Simulation summary

When a freestanding sheet of monoclinic HgPb2O2Cl2 (space group #12) (layer count 2) is calculated with HSE03, the computed Eg^dir is 3.308 eV. We ran PBEsol on the monoclinic Sr5N2S2 (100) surface (space group #12) (film 11.3 angstroms in thickness) and found that its computed Eg^dir is 0.963 eV. When the orthorhombic WSrO4 (110) surface (space group #36) (film 11.2 angstroms in thickness) is calculated with HSE06 (remark: doubtful: the cells may differ in a second way, such as a distortion that only some of them made, so their differences needn't come from the stated change), the computed Eg^dir is 4.747 eV. We ran HSE06 on the orthorhombic CuCsSe (100) surface (space group #63) (film 10.9 angstroms in thickness) and found that its computed Eg^dir is 1.835 eV. We ran HSE06 on trigonal PdCs2TeO6 (space group #164) and found that its computed Eg^dir is 4.133 eV. We ran HISS on a freestanding sheet of monoclinic SnSe (space group #11) (layer count 2) (remark: doubtful: the cells may differ in a second way, such as a distortion that only some of them made, so their differences needn't come from the stated change) and found that its computed Eg^dir is 1.883 eV and its hole effective mass mh* harmonically averaged over directions is 0.247 mₑ. Experiment gives bulk SnSe (orthorhombic (GeS-type, Pnma)) a smallest direct gap of 1.07 eV (single crystal, 20 K, photoreflectance). We ran vdW-DF2 on the hexagonal BaO (10-10) surface (space group #194) (film 15.6 angstroms in thickness) and found that its computed Eg^dir is 1.361 eV. Measurements on bulk BaO (NaCl type, Fm-3m) find a smallest direct gap of 3.98 eV (single crystal, 2 K, direct gap at X point). When monoclinic Al2Ga3P5 (space group #5) is calculated with HISS, the computed Eg^dir is 3.167 eV. We ran mTASK on tetragonal Cu2CaGeSe4 (space group #121) and found that its computed Eg^dir is 1.648 eV. We ran HSE06 on the (100) surface of Zn6S5Se (space group C2) (5.7 Å film) and found that its computed Eg^dir is 3.341 eV. When a freestanding sheet of monoclinic TiHfSe4 (space group #12) (thickness 1 layer) is calculated with HSE06+D3(BJ), the computed Eg^dir is 0.659 eV. We ran HSE03 on the monoclinic B4P2AsSb (010) surface (space group #8) (film 6.7 angstroms in thickness) and found that its computed Eg^dir is 1.355 eV. When the (100) surface of Cu2InGaSe2Te2 (space group C2) (14.7 Å film) is calculated with r2SCAN, the computed Eg^dir is 1.057 eV. We ran r2SCAN+rVV10 on the tetragonal PbCaBa (001) surface (space group #129) (film 8.4 angstroms in thickness) and found that its computed Eg^dir is 0.463 eV. We ran HSE12 on the monoclinic ZnAs2 (001) surface (space group #14) (film 11.7 angstroms in thickness) and found that its computed Eg^dir is 0.936 eV. As measured, bulk ZnAs2 (monoclinic, P21/c) has a band gap of 1.05 eV (exciton optical spectroscopy). When the monoclinic CdAg2SiSSe3 (010) surface (space group #8) (film 8.2 angstroms in thickness) is calculated with HISS, the computed Eg^dir is 2.531 eV. When the orthorhombic GaTlO2 (010) surface (space group #46) (film 4.0 angstroms in thickness) is calculated with GW (G0W0 from PBEsol), the computed Eg^dir is 4.569 eV. We ran vdW-DF on monoclinic SnGe2Te6 (space group #15) and found that its computed Eg^dir is 0.520 eV. When the (11-20) surface of La2PAs (space group R-3m) (4.3 Å film) is calculated with HSE06, the computed Eg^dir is 1.661 eV. When the (001) surface of InBr2 (space group Pnna) (10.3 Å film) is calculated with HSE06, the computed Eg^dir is 3.728 eV. When the monoclinic In2B2As3Sb (010) surface (space group #8) (film 9.3 angstroms in thickness) is calculated with HSE06, the computed Eg^dir is 0.934 eV. When the tetragonal Al3Ga2As3Sb2 (100) surface (space group #119) (film 8.3 angstroms in thickness) is calculated with r2SCAN, the computed Eg^dir is 1.212 eV. We ran HSE06 on the monoclinic Ag2SrTe2 (110) surface (space group #15) (film 9.7 angstroms in thickness) and found that its computed Eg^dir is 1.812 eV. We ran r2SCAN+D3(BJ) on the orthorhombic Ga2Sc3N5 (010) surface (space group #71) (film 8.9 angstroms in thickness) and found that its computed Eg^dir is 1.274 eV.